Computed values

According to PBE, InN6Sc5 in P2/m (under uniaxial strain of +1% in the [010] direction) has a computed bandgap energy of 0.5 eV. According to r2SCAN, CoTi in Pm-3m (under 8 GPa pressure) has a cell volume per atom of 13 A^3/atom. At the PBE+D3(BJ) level, Na2Te3 in Cmce shows a ΔEf of -0.6 eV per atom. At the Stillinger-Weber (force field) level, Cd2Hg5S7 in R3m shows a B0 of 66 GPa. At the HSE06@PBE level, MgPbSe2 in P3m1 (cell parameters taken from PbCdSe2) shows a computed bandgap energy of 1.7 eV. According to PBEsol, rutile titania in P42/mnm (-0.75% biaxial strain parallel to (001)) has a unit cell dimension a of 4.557 angstrom, a lattice parameter c of 2.954 angstrom, a ρ of 4.324 g/cm³, a mean NN distance of 1.943 angstrom, a minimum first-shell coordination distance d_min of Ti of 1.943 angstrom and a longest Ti bond length in the first coordination shell of 1.960 angstrom. Experiment gives unstrained TiO2 (rutile, P42/mnm) a = 4.584, c = 2.953 Å and a density of 4.25 g/cm³ (from X-ray cell). At the SCAN level, AsB4N3 in P3m1 shows a density of states N(E) averaged over approximately EF ± 0.2 eV of 0.157 states/eV per atom. At the MACE-MPA-0+D3(BJ) (machine-learned potential) level, MgO8Sc4Zn in F-43m shows a B0 of 159 GPa. At the revTPSS level, LuNi5 in P6/mmm (remark: doubtful: it includes the strain energy of another functional's geometry) shows a ΔEf of -0.3 eV per atom. According to LDA, ordered Hf0.5Ti0.5O2 in Pc has a cell volume per atom of 10 A^3/atom. At the r2SCAN level, a sheet of Ta3TiSe8 (remark: doubtful: it includes the strain energy of another functional's geometry) shows a ΔEf of -1.0 eV per atom. At the HSEsol level, a two-dimensional crystal of hafnium dioxide shows an E_vac − E_CBM of 2.6 eV. At the PBEsol level, thorium oxide in Fm-3m (+2% biaxial strain parallel to (001)) shows a static k value of 22. Measurements on unstrained ThO2 (Fm-3m) find a static permittivity of 18.9 (298 K). At the PBE level, Li2PbSn in P4/mmm shows a ΔEf of -0.3 eV per atom. According to SCAN, Mn2Pd in P-3m1 (remark: doubtful) has a density of states N(E) averaged over approximately EF ± 0.2 eV of 1.090 states/eV per atom and a Fermi velocity averaged over the Fermi surface of 3.269 10⁵ m/s. At the PBE level, Ca3OSi in Imma ((001) biaxial strain, ε∥ = +2%, ε⊥ = 0) shows a computed bandgap energy of 0.2 eV. Experimentally, unstrained Ca3OSi (Imma) has a band gap of 0.87 eV (powder, diffuse reflectance).